{"formula": "LiPtPb", "sg": "F-43m", "xc": "a learned potential, on a structure that the potential relaxed and DFT didn't", "volume after relaxation with a machine-learning interatomic potential instead of DFT [Å³ per atom]": 20.33, "ΔEf with both energy and relaxation from an ML potential instead of DFT [eV/atom]": -0.268, "MLIP energy above competing phases (MLIP-relaxed structure, no DFT relaxation) [meV per atom]": 107}
{"formula": "BiNbO4", "sg": "P63", "xc": "a learned potential, on a structure that the potential relaxed and DFT didn't", "volume after relaxation with a machine-learning interatomic potential instead of DFT [Å³ per atom]": 17.49, "ΔEf with both energy and relaxation from an ML potential instead of DFT [eV/atom]": -2.042, "MLIP energy above competing phases (MLIP-relaxed structure, no DFT relaxation) [meV per atom]": 198, "measured": "BiNbO4 (P-1): volume = 13.55 Å³/atom (diffraction)"}